Calculated properties

Calculations on Cd7HgSe8 (space group P3m1) (on the lattice of Cd7HgS8) with r2SCAN meta-GGA yield a theoretical minimum direct band gap of 0.906 eV. With PBE0, we obtain for NaCaBN2 (space group I-4m2) a theoretical minimum direct band gap of 3.983 eV. Calculations on HgMg2ZnSeTe3 (space group Amm2, #38) with DSH yield a theoretical minimum direct band gap of 1.672 eV. Calculations on LiZrIrPb (space group F-43m) with DD-PBE0 yield a theoretical minimum direct band gap of 1.937 eV. Calculations on Ba3SSe2 (space group C2/c) with r2SCANh yield a theoretical minimum direct band gap of 3.051 eV. With HISS, we obtain for Sr2Cu2ZnO2S2 (space group I4/mmm) a theoretical minimum direct band gap of 3.093 eV. With rev-vdW-DF2, we obtain for Ba3SrSi2S8 (space group C2, #5) a theoretical minimum direct band gap of 3.226 eV. With HSE06 hybrid DFT, we obtain for Ga4AlAs3Sb2 (space group R3m, #160) a theoretical minimum direct band gap of 0.344 eV and a directional harmonic mean hole mass ⟨1/m_h*⟩⁻¹ of 0.131 m0. With HSE06 hybrid DFT, we obtain for HgZn4Te5 (space group R3m) a theoretical minimum direct band gap of 1.279 eV. Calculations on baria (space group F-43m, #216) with HSE06 hybrid DFT yield a theoretical minimum direct band gap of 4.935 eV. In experiments on BaO (NaCl type, Fm-3m), the smallest direct gap is 3.98 eV (single crystal, 2 K, direct gap at X point). With DFT (PBEsol), we obtain for B20 RuGe (space group P213) (+2.25% biaxial strain in the (111) plane) (remark: doubtful: the gap is so narrow that the bands may be crossed or inverted) a theoretical minimum direct band gap of 0.192 eV. As measured, unstrained RuGe (B20 cubic, P213) has a band gap of 0.15 eV (ceramic, electrical resistivity). With HSE06 hybrid DFT, we obtain for MgPbSn2Te4 (space group P2/m, #10) a theoretical minimum direct band gap of 0.662 eV. Calculations on Ga2S2Te (space group Cc, #9) (+3% [100] uniaxial strain, lateral dimensions fixed) with DFT (PBEsol) yield a theoretical minimum direct band gap of 1.622 eV. Calculations on AlInWO6 (space group P312, #149) ((10-10) in-plane biaxial strain of +2%) with HSE06 hybrid DFT yield a theoretical minimum direct band gap of 3.814 eV. With HSE06 hybrid DFT, we obtain for Ga2AlAsSb2 (space group Imm2, #44) (cell parameters taken from Ga2AlPSb2) a theoretical minimum direct band gap of 1.577 eV. With r2SCAN+D3(BJ)-ATM, we obtain for ZnTeO4 (space group P2/c) (at 4 GPa) a theoretical minimum direct band gap of 1.971 eV. With DFT-LDA, we obtain for RbBrCl2 (space group R-3m) a theoretical minimum direct band gap of 2.479 eV. With HLE16, we obtain for K2PtSe2 (space group Immm, #71) (shear strain of +0.75% between the [100] and [010] directions) a theoretical minimum direct band gap of 1.703 eV. With TASK, we obtain for SrAu2O4 (space group I4_1/a, #88) (cell parameters taken from BaAu2O4) a theoretical minimum direct band gap of 1.956 eV. With r2SCAN meta-GGA, we obtain for Zn6S2Te3Se (space group Cm, #8) a theoretical minimum direct band gap of 0.932 eV. With HSE06+D3, we obtain for ordered GaTe0.75Se0.25 (space group P3m1, #156) a theoretical minimum direct band gap of 1.098 eV. Calculations on BeZn2Te3 (space group P3m1, #156) with GW (G0W0@HSE06) yield a theoretical minimum direct band gap of 3.223 eV. With N12, we obtain for AuAlO2 (space group P6_3/mmc, #194) (cell parameters taken from AuRhO2) a theoretical minimum direct band gap of 2.354 eV. With GW (G0W0@PBE), we obtain for In4AlPAs4 (space group Imm2, #44) (under 3 GPa pressure) a theoretical minimum direct band gap of 1.070 eV. Calculations on Rb2TeO2F4 (space group I4/m, #87) (-2.4% [001] uniaxial strain, lateral dimensions fixed) with HSE12 yield a theoretical minimum direct band gap of 5.842 eV. Calculations on CsMg4P2As (space group P4/mmm) with HSE06 hybrid DFT yield a theoretical minimum direct band gap of 2.123 eV. Calculations on Sr4OSe3 (space group Pmmm) with HSE06 hybrid DFT yield a theoretical minimum direct band gap of 2.777 eV. Calculations on rhombohedral ZnIn2S4 (space group R3m) with vdW-DF-cx yield a theoretical minimum direct band gap of 0.341 eV. In experiments on ZnIn2S4 (R3m), the band gap is 2.86 eV (single crystal, optical absorption at room temperature). With HSE06 hybrid DFT, we obtain for In2Te5 (space group I4/m) (-4.5% biaxial strain in the (001) plane, other dimensions held) a theoretical minimum direct band gap of 1.396 eV, a strain energy E_s of 17.77 meV/atom and an average in-plane stress (tensile positive) of -2.172 GPa. With r2SCAN+rVV10, we obtain for Cs2SrPb2Se4 (space group C2/m, #12) ((001) in-plane biaxial strain of -1%) a theoretical minimum direct band gap of 1.404 eV. With PBEsol+D3(BJ), we obtain for MgS2 (space group Pa-3, #205) a theoretical minimum direct band gap of 2.561 eV. Calculations on AgAlSiSe4 (space group I-4) with B1WC yield a theoretical minimum direct band gap of 3.291 eV.